DFT results

formula & symmetry & system & method & remark & result & expt. \\
\hline
NbW2Mo2 & Cm, no. 8 & (001) biaxial strain, ε = +2.4% & r2SCAN & - & unit-cell parameter a 13.44 Å; length of lattice vector b 4.616 Å; lattice parameter c 2.704 Å; mass per unit volume 13.05 g/cm³; mean NN distance 2.704 Å; minimum first-shell distance around Nb 2.704 Å & - \\
xifengite (Fe5Si3) & - & - & PET-OMat-S (machine-learned potential) & - & heat of formation -0.4 eV per atom & formation enthalpy = -245 kJ/mol (298 K) \\
HfNbCSi & R3m, no. 160 & - & r2SCAN & - & heat of formation -0.6 eV per atom & - \\
Cs2LiBiCl6 & Fm-3m, no. 225 & at p = 4 GPa & PBEsol & - & unit-cell parameter a 10.07 Å; mass per unit volume 4.519 g/cm³; mean NN distance 2.656 Å & - \\
Sn2PtS3Se3 & - & sheet & PBE & doubtful & electron affinity (EA) 4.6 eV & - \\
Sr3HfTi2O9 & P4/mmm & - & PBEsol & - & average electron effective mass 0.61 m_0 & - \\
hafnium silicate (HfSiO4) & P-3m1, no. 164 & at p = 0.5 GPa & HSE06@PBE & - & computed minimum direct band gap 5.450 eV & - \\
BaSnO2 & P4mm & - & optB88-vdW & without LO-TO splitting & highest optical phonon frequency at Γ 291 cm-1 & - \\
FeAs & P63/mmc & started as P63/mmc & AM05 & - & net magnetic moment μ 0.5 μ_B/atom & - \\
WV3SeTe7 & Pm, no. 6 & +1% equibiaxial strain in (001), other strain components zero & rev-vdW-DF2 & - & density of states within about 0.4 eV of the Fermi energy 0.677 states/eV per atom; strain energy 2.179 meV/atom; ⟨σ∥⟩ (tension positive) 1.426 GPa & - \\
Ga3N2Sb & P3m1, no. 156 & (0001) biaxial strain, ε = +2.25% & r²SCAN+rVV10 & - & relative change in the (0001) interplanar spacing -1.061 % & - \\
ordered Sn0.125Ge0.875Se & Cm, no. 8 & +1% [100] uniaxial strain & rev-vdW-DF2 & - & distance from Sn to its farthest first-shell neighbor 2.813 Å; mean transverse strain ε_trans -0.281 % & - \\
Ga4Sb3Bi & Pm, no. 6 & - & PBEsol & - & unit-cell parameter a 7.159 Å; length of lattice vector b 4.344 Å; lattice parameter c 7.530 Å; mass per unit volume 6.050 g/cm³; mean NN distance 2.656 Å & - \\
boron nitride (BN) & P-6m2, no. 187 & - & GW (G0W0@LDA) & - & computed energy band gap 5.8 eV & optical gap = 6.04 eV (deep-UV cryogenic micro-photoluminescence of the exciton) \\
B2 NiAl & Pm-3m & on the lattice of NiMn & RPBE & - & density of states within about 0.2 eV of the Fermi energy 0.452 states/eV per atom; Fermi-surface average of vF 6.997 10⁵ m/s; maximum site-projected spin moment 0.000 Bohr magnetons & - \\
Mn2GaO4 spinel & Fd-3m, no. 227 & - & PBE+U & - & net magnetic moment μ 1.3 μ_B/atom & - \\